Simulation summary

Task: estimate the r2SCAN+rVV10 result for Bi₅In₅Mg₂ (C2/m, monoclinic).
Answer: states at the Fermi level per eV per atom of its element (In 5s) 0.15, states at the Fermi level per eV per atom of its element (In 5p) 0.20, states at the Fermi level per eV per atom of its element (Bi 6s) 0.025 and states at the Fermi level per eV per atom of its element (Bi 6p) 0.33

Q: What does r2SCAN+U give for KFeBP₂O₉H (P2₁/c, monoclinic)?
A: The bulk over shear modulus is 1.52, the longitudinal sound speed is 5.18 km/s, the transverse sound speed is 3.07 km/s, the mean sound speed is 3.40 km/s, the Debye temperature is 441 K and the minimum lattice thermal conductivity is 1.2 W/(m K).

Experiment gives TiY4O4Se4 (C2/m) a band gap of 0.32 eV (polycrystal, transport gap).
Q: What does HSE06 hybrid DFT give for TiY₄O₄Se₄ (C2/m, monoclinic)?
A: The calculated band gap is 1.19 eV.

Q: What does r2SCAN+rVV10 give for Ba2USe2S2 (I4/mmm)?
A: The states at the Fermi level is 0.26 per eV per atom.